Simulation summary

ordered HgTe0.25S0.75 (#215) by PET-OMat-S (machine-learned potential) -> volume 29.4 Å³ per atom
AsCaFe2P(100) surface (#107), 3.9 Å thick film by LDA (remark: doubtful) -> electron affinity 4.82 eV
In4Te3S, sheet by HSE (remark: doubtful) -> ionization potential 5.55 eV
AlN (F-43m), (110) surface, 9.3 Å film by PET-OMAD-S+D3(BJ) (machine-learned potential) -> surface energy 2.85 J/m²
Cl3HRb4 (#123) by GGA-PBE -> hole mass (harmonic mean over directions) 1.930 m_e
vulcanite CuTe, Bi dopant on a Te site, 25% Bi substitution by PBE+D3(BJ) -> density of states within about 0.4 eV of the Fermi level 0.375 states/eV per atom
β-quartz BeF2(10-11) surface, 10.0 Å thick film by HSE -> ionization potential 10.56 eV
Ca2Cu(010) surface (#62), 4.1 Å thick film by r²SCAN (remark: doubtful: it includes the strain energy of another functional's geometry) -> surface energy 0.67 J/m²
Al2Ti (#65), neutral Al vacancy defect (site 1 of 3), 36-atom simulation cell by LDA -> density of states within about 0.4 eV of the Fermi level 0.550 states/eV per atom
N8Si3Zr3 (#146), O dopant on a N site (next to 3 Zr), 1-in-16 replacement by r²SCAN (remark: doubtful: the moment doesn't fit the electron count, so bands are partly filled on this k-mesh) -> computed widest gap near the Fermi level 2.813 eV, computed gap between filled and empty levels 0.000 eV
MnP-type PtSi by GGA-PBEsol -> formation energy -0.73 eV per atom [experiment: formation enthalpy = -120 kJ/mol (298.15 K)]
In3NP2 (P3m1), (11-20) surface, 3.9 Å film by PET-OMat-S (machine-learned potential) -> surface energy 0.39 J/m²
Cd3SeTe2 (#6) by HSE06@PBE -> computed widest gap near the Fermi level 1.206 eV, computed gap between filled and empty levels 1.206 eV
ordered AlTe0.5S0.5, free-standing 2D crystal by HSEsol -> computed band gap 1.80 eV
MoNb(100) surface (#65), 4.8 Å thick film by GGA-PBEsol -> density of states within about 0.2 eV of the Fermi level 1.404 states/eV per atom
MgSSeZn (#156) by GGA-PBEsol -> volume 22.5 Å³ per atom
HfOS (#198), As dopant on a S site, 1-in-8 replacement by r²SCAN -> net spin moment of the cell 1 μB, largest spin moment on one atom 0.263 μB
PtCoOSe (R3m) by GGA-PBE (remark: doubtful) -> density of states within about 0.2 eV of the Fermi level 0.428 states/eV per atom
Co2Cu(11-20) surface (#164), 3.7 Å thick film by MEAM (force field) -> surface energy 1.88 J/m²
BiGa, slab cut parallel to the (110) plane, ~9 Å thick, outermost Bi replaced by As by GGA-PBE -> ionization potential 4.40 eV
TaNb3N4 (Imm2), (100) surface, 7.4 Å film by BLYP -> density of states within about 0.2 eV of the Fermi level 0.507 states/eV per atom
InTe(010) surface (#12), 6.7 Å thick film by HSEsol (remark: doubtful: the step to a band edge, which was taken from another method's bands, may not hold here) -> ionization potential 5.31 eV
cristobalite-type BO4P, neutral O vacancy defect, 30-atom supercell, referenced to the pure elements by GGA-PBEsol -> formation energy 4.59 eV
ordered Cd0.5Hg0.5Se(11-20) surface (#156), 4.3 Å thick film by GGA-PBE -> ionization potential 5.55 eV